DFT results

DFT (r2SCAN) predicts that double perovskite LiSr2ReO6 (Fm-3m) has an optical dielectric constant calculated with r2SCAN of 4.41.
DFT (r2SCAN) predicts that Li2Th(CN2)3 (P63/mcm) has an optical dielectric constant calculated with r2SCAN of 3.82.
DFT (r2SCAN) predicts that RbH (Pm-3m) has an optical dielectric constant calculated with r2SCAN of 3.05.
DFT (r2SCAN) predicts that AlF3 (Fd-3m) has an optical dielectric constant calculated with r2SCAN of 1.69.
DFT (r2SCAN) predicts that BaZnOTe (R3m) has an optical dielectric constant calculated with r2SCAN of 5.52.
DFT (r2SCAN) gives Li2MgTiO4 (I-4) an optical dielectric constant calculated with r2SCAN of 3.09.
DFT (r2SCAN) gives barium yttrium tantalate (I4/m) an optical dielectric constant calculated with r2SCAN of 4.27.
DFT (r2SCAN) gives NaSrLaBr6 (P3) an optical dielectric constant calculated with r2SCAN of 3.70.
DFT (r2SCAN) gives Ba3W2O9 (R-3m) an optical dielectric constant calculated with r2SCAN of 4.49.
DFT (r2SCAN) gives CsNbB2O6 (Pmn21) an optical dielectric constant calculated with r2SCAN of 3.23.
DFT (r2SCAN) predicts that bismuth tellurobromide (P3m1) has an optical dielectric constant calculated with r2SCAN of 9.18.
DFT (r2SCAN) predicts that Sc2UO6 (P-31m) has an optical dielectric constant calculated with r2SCAN of 5.32.
DFT (r2SCAN) gives perovskite potassium magnesium hydride an optical dielectric constant calculated with r2SCAN of 3.30.
DFT (r2SCAN) predicts that K2AuSb (Cmcm) has an optical dielectric constant calculated with r2SCAN of 6.99.
DFT (r2SCAN) gives tellurite (tellurium dioxide) an optical dielectric constant calculated with r2SCAN of 4.84. Experimentally, TeO2 (alpha, tetragonal paratellurite, P41212) has an electronic permittivity of 5.38 (single crystal, along c, 300 K, FT-IR reflectance).
DFT (r2SCAN) gives Sr2H2IBr (P4/nmm) an optical dielectric constant calculated with r2SCAN of 3.89.
DFT (r2SCAN) gives LaAsTe (Pnma) an optical dielectric constant calculated with r2SCAN of 16.69.
DFT (r2SCAN) predicts that strontium indate (Fd-3m) has an optical dielectric constant calculated with r2SCAN of 3.78.
DFT (r2SCAN) predicts that Cs2TeSeS (Cc) has an optical dielectric constant calculated with r2SCAN of 5.24.
DFT (r2SCAN) gives LaTeCl (Pnma) an optical dielectric constant calculated with r2SCAN of 7.40.
DFT (r2SCAN) gives potassium thioantimonate (Cmc21) an optical dielectric constant calculated with r2SCAN of 3.71.
DFT (r2SCAN) predicts that RbAuF6 (R-3) has an optical dielectric constant calculated with r2SCAN of 2.48.
DFT (r2SCAN) gives barium selenate (I41/a) an optical dielectric constant calculated with r2SCAN of 2.97.
DFT (r2SCAN) predicts that thallium(I) orthovanadate (P63) has an optical dielectric constant calculated with r2SCAN of 4.55.